Computed values

Q: What does DFT (LDA) give for Li₂SiS₃ (Cmc2₁) (at 4 GPa)?
A: The volume is 17 Å³/atom.

Q: What does DFT-PBEsol give for Au2CdSiSe3Te (Cm)?
A: The volume is 25 Å³/atom.

Q: What does PET-OMat-S (machine-learned potential) give for Ag₄InBi₃Sb₄ (Pm)?
A: The volume is 26 Å³/atom.

Task: estimate the HSE06+D3(BJ) result for TlGaSSe (P6₃mc) (+2.4% biaxial strain in the (0001) plane).
Answer: volume 25 Å³/atom

Q: What does DFT-PBEsol give for K₂Ag₂ThS₄ (C2/m) (-0.8% uniaxial strain along [100])?
A: The volume is 24 Å³/atom.

Task: estimate the DFT-r2SCAN result for Fr2Cu2TiTe4 (C222).
Answer: volume 34 Å³/atom

Task: estimate the PET-OMat-S (machine-learned potential) result for MgO (Fm3̄m) (+1.2% biaxial strain in the (110) plane).
Answer: volume 10 Å³/atom
As measured, unstrained MgO (Fm-3m) has a volume of 9.34 Å³/atom (diffraction).

Q: What does DFT-PBEsol give for B19 VPt (+4.5% uniaxial strain along [001])?
A: The volume is 14 Å³/atom.
As measured, unstrained VPt (P4/mmm) has a volume of 14.08 Å³/atom (diffraction).

Q: What does rVV10 give for SbBr₃ (P1̄) (at 1 GPa)?
A: The volume is 32 Å³/atom.
As measured, SbBr3 (P212121) at ambient pressure has a volume of 34.39 Å³/atom (diffraction).

Q: What does DFT-PBEsol give for Cs2O (Fm-3m)?
A: The volume is 30 Å³/atom.
Experiment gives Cs2O (R-3m) a volume of 33.10 Å³/atom (diffraction).

Q: What does DFT (LDA) give for Ba₂CuIn (Fm3̄m)?
A: The volume is 32 Å³/atom.

Task: estimate the HSE06+D3(BJ) result for SiC (Cmmm).
Answer: volume 14 Å³/atom
As measured, SiC (R3m) has a volume of 10.35 Å³/atom (diffraction).